| Formula | Symmetry | Case | Method | V/N [Å^3/atom] | expt. |
|---|---|---|---|---|---|
| Rb2Li4PSb | Pmm2 | - | PET-MAD-S 1.6 (machine-learned potential) | 26.5 | - |
| Nb2CuCS2 | P3m1 | -0.5% equibiaxial strain in (11-20) | GGA-PBEsol | 14.2 | - |
| PtCoO2 | R-3m | +3% equibiaxial strain in (10-10) | r²SCAN | 10.6 | - |
| NbRuPd | P63/mmc | - | MACE-MPA-0 (machine-learned potential) | 15.3 | - |
| rutile HfO2 | - | +1% equibiaxial strain in (001) | r²SCAN | 12.6 | unstrained HfO2 (P21/c): volume = 11.53 Å³/atom (diffraction) |
| SbSBr | C2/m | at 8 GPa | vdW-DF2 | 24.8 | SbSBr (Pnma) at ambient pressure: volume = 26.01 Å³/atom (diffraction) |
| HfSn2GeO8 | Cmm2 | - | r2SCAN+D3(BJ) | 11.4 | - |
| Al2PN | P-4m2 | - | GGA-PBEsol | 14.8 | - |
| VTiTaC3 | C2 | - | PET-OMat-S (machine-learned potential) | 10.2 | - |
| Mg3ZnO4 | Pm-3m | -1% equibiaxial strain in (001) | rigid-ion Morse (force field) | 9.3 | - |
| MgRh2Ga | Fm-3m | - | HSE | 13.8 | - |
| CuSiSO2 | Pmc21 | at 2 GPa | r2SCAN+D3(BJ) | 13.4 | - |
| Heusler ScPd2In | Fm-3m | - | optB88-vdW | 17.8 | - |
| Li2H4O2BrI | Pmm2 | - | r²SCAN | 14.2 | - |
| CaPbN2 | I-42d | - | r²SCAN | 17.3 | - |
| RuIr | Pmma | - | HSEsol | 13.3 | - |